CuFeCl4, sheet; DFT (PBEsol); lattice parameter a 3.407 Å; lattice parameter b 6.287 Å; ⟨d_NN⟩ 2.374 Å; vertical distance between the top and bottom atoms 2.875 Å; shortest Fe–neighbor distance in the first coordination shell 2.395 Å; maximum distance from Fe to its first-shell neighbors 2.430 Å
TaMoIr2 in P4/mmm, No. 123; MACE-MPA-0 (machine-learned potential) (remark: without LO-TO splitting); top zone-centre optical mode 197 cm⁻¹
Ca2SrSnF8 in P4mm, No. 99; HSE06@PBE; computed E_g (direct) 4.962 eV
rhombohedral BiAlO3 in R3c; DFT (PBE) (remark: without LO-TO splitting); top zone-centre optical mode 696 cm⁻¹
Sn2AlTaO6 in P4/mmm, No. 123; DFT (PBEsol); reciprocal of the direction-averaged inverse hole effective mass 0.336 mₑ
3C-SiC, +0.5% biaxial strain parallel to (111); DFT (PBEsol) (remark: without LO-TO splitting); top zone-centre optical mode 783 cm⁻¹; vs expt.: unstrained SiC (3C (zinc blende), F-43m): highest zone-centre phonon 797.5 cm⁻¹ (292 K, FTIR reflectance)
Ti2Si3C5 in P3m1, No. 156, -1% [0001] uniaxial strain; HSE06 hybrid DFT; computed E_g (direct) 2.151 eV
alpha-NaAlO2, (0001) biaxial strain, ε_∥ = +2.4%, ε_⊥ = 0; GW (G₀W₀@PBEsol); computed band gap 6.8 eV
VNbO4 in I-4m2, No. 119; DFT (PBEsol); heat of formation -2.5 eV atom⁻¹
SnSi3C2Ge2 in Pmm2, No. 25, +1% biaxial strain parallel to (001); MACE-MPA-0 (machine-learned potential) (remark: doubtful: it relaxed to a cell whose proportions differ from the given one's by over 8%); strain-induced change in total energy 1.071 meV atom⁻¹; ⟨σ_∥⟩ (tension positive) 1.039 GPa
Zr2Ni2GeSi in Pmn21, No. 31; DFT-LDA (remark: doubtful: the average over energy may be far from the value at the Fermi level itself, and can even change the other way); near-Fermi-level density of states (DOS, window half-width ≈ 0.4 eV) 0.477 states/eV per atom
zinc-blende Sn0.5Ge0.5; HSE03; computed band gap 0.0 eV
NbAs2 in C2/m, No. 12, under +4.5% shear between [010] and [100]; DFT-LDA; ⟨d_NN⟩ 2.571 Å; shortest Nb–neighbor distance in the first coordination shell 2.626 Å; maximum distance from Nb to its first-shell neighbors 3.348 Å
ZnSiO3 in Ibam, +1.2% uniaxial strain along [001]; PET-OMat-S (machine-learned potential); average volume per atom 14 Å³ per atom; vs expt.: unstrained ZnSiO3 (C2/c): volume 11.05 Å³/atom (diffraction)
GaAlO3 in R3m, No. 160; DFT (PBE) (remark: doubtful); near-Fermi-level density of states (DOS, window half-width ≈ 0.2 eV) 0.084 states/eV per atom
Ti3Hf3Al2C4 in P-3m1, No. 164; PET-OMat-S (machine-learned potential); elastic modulus C44 105.9 GPa